ZrIrNiSi2 in I-4m2; RPA@PBEsol (remark: doubtful: it includes the strain energy of another functional's geometry); E_f: -0.82 eV per atom
RbBrF in I4/mmm; PET-MAD-S 1.6 (machine-learned potential); E_f: -2.05 eV per atom
silicon(IV) sulfide (SiS2) in Pna21; r2SCAN+D3(BJ); cell volume per atom: 21.3 Å³ per atom; vs expt.: SiS2 (I-42d): volume 21.34 Å³/atom (diffraction)
NbIr3 in Pm-3m, +3% uniaxial strain along [110]; OFR2; DOS near E_F (about ±0.2 eV): 0.401 states/eV per atom; avg. Fermi velocity v_F: 6.050 10⁵ m/s; strain energy per atom: 20.62 meV per atom; uniaxial tensile stress (negative in compression): 14.57 GPa